Computed values

- CrO<sub>12</sub>P<sub>3</sub>SnSr (space group R-3): HSE06 calculated energy band gap 5.38 eV
- Ta14NbAl (space group Cmmm): r2SCAN incompressibility 195 GPa
- La2PdSn3 (space group Cm): r2SCAN incompressibility 69 GPa
- C<sub>2</sub>PTe<sub>3</sub>Y<sub>6</sub> (space group C2/m): r2SCAN single-crystal elastic constant C44 60.7 GPa, single-crystal elastic constant C55 61.8 GPa, single-crystal elastic constant C66 58.1 GPa, single-crystal elastic constant C15 -12.9 GPa, single-crystal elastic constant C25 13.5 GPa, single-crystal elastic constant C35 0.4 GPa
- NpO<sub>4</sub>U (space group R-3m): r2SCAN+U unsigned on-site spin magnetic moment (U, w/ SOC) 1.58 μ_B, unsigned on-site spin magnetic moment (Np, w/ SOC) 2.59 μ_B, total spin magnetic moment with spin-orbit coupling 4.76 μB per formula unit
- ScNi5 (space group P6/mmm): r2SCAN E<sub>form</sub> -0.26 eV per atom
- AuCaInMg (space group Cmc2<sub>1</sub>): r2SCAN minimum magnesium–gold bond distance d<sub>min</sub> 2.77 Å, minimum gold–indium bond distance d<sub>min</sub> 2.81 Å, minimum calcium–gold bond distance d<sub>min</sub> 3.00 Å
- BiGa<sub>2</sub>Y (space group P4/mmm): r2SCAN Y-4d N(E<sub>F</sub>) per eV per Y atom 0.32, Ga-4s N(E<sub>F</sub>) per eV per Ga atom 0.060, Ga-4p N(E<sub>F</sub>) per eV per Ga atom 0.20, Bi-6s N(E<sub>F</sub>) per eV per Bi atom 0.033, Bi-6p N(E<sub>F</sub>) per eV per Bi atom 0.18
- Li<sub>2</sub>Ni<sub>2</sub>O<sub>6</sub>Pd (space group C2/m): r2SCAN+U conduction-band effective mass along the [101] axis 1.2 mₑ, electron mass parallel to the b-axis 1.7 mₑ, conduction-band effective mass at 2° from [10−1] 11 mₑ
- Zr2Se (space group P63/mmc): r2SCAN average volume per atom 21.9 Å³ per atom; vs lab value: Zr2Se (Pnnm): volume = 19.91 Å³/atom (diffraction)
- Fe<sub>2</sub>IrRh<sub>9</sub> (space group P4/mmm), 193Ir Mössbauer spectrum: r2SCAN Ir isomer shift relative to Ir metal 0.73 mm/s
- Pd<sub>3</sub>RhY<sub>4</sub> (space group Pmm2): r2SCAN absorption cross section per particle volume (C<sub>abs</sub>/V) for a small sphere immersed in water, 400 to 700 nm 19 μm²/μm³, absorption cross section per particle volume (C<sub>abs</sub>/V) for a small sphere immersed in water, 700 to 1350 nm 6.4 μm²/μm³
- NiO<sub>6</sub>SbSr<sub>2</sub> (space group C2/m): r2SCAN+U DOS(E<sub>F</sub>) (with SOC) 0.02 per eV per atom
- In<sub>3</sub>Mg<sub>3</sub>Pd<sub>2</sub>Rh (space group P-62m): r2SCAN absorption cross section per particle volume (C<sub>abs</sub>/V) for a small sphere immersed in water, 400 to 700 nm 22 μm²/μm³, absorption cross section per particle volume (C<sub>abs</sub>/V) for a small sphere immersed in water, 700 to 1350 nm 4.2 μm²/μm³
- ZrNiAl (space group P-62m): r2SCAN bare intraband plasma frequency ħω_p 2.85 eV, smallest eigenvalue of the unscreened plasma frequency tensor 1.14 eV, energy of the lowest-lying plasmon 16.43 eV, solar energy absorption of an opaque layer 42 %, visible light transmission (VLT) through a 10 nm film 17 %, hyperbolic bandwidth 0.29 eV
- K<sub>3</sub>Nb<sub>8</sub>O<sub>21</sub> (space group P6<sub>3</sub>/mcm): r2SCAN hyperbolic bandwidth 0.00 eV, mean interband ε″ (800–2500 nm) 0.78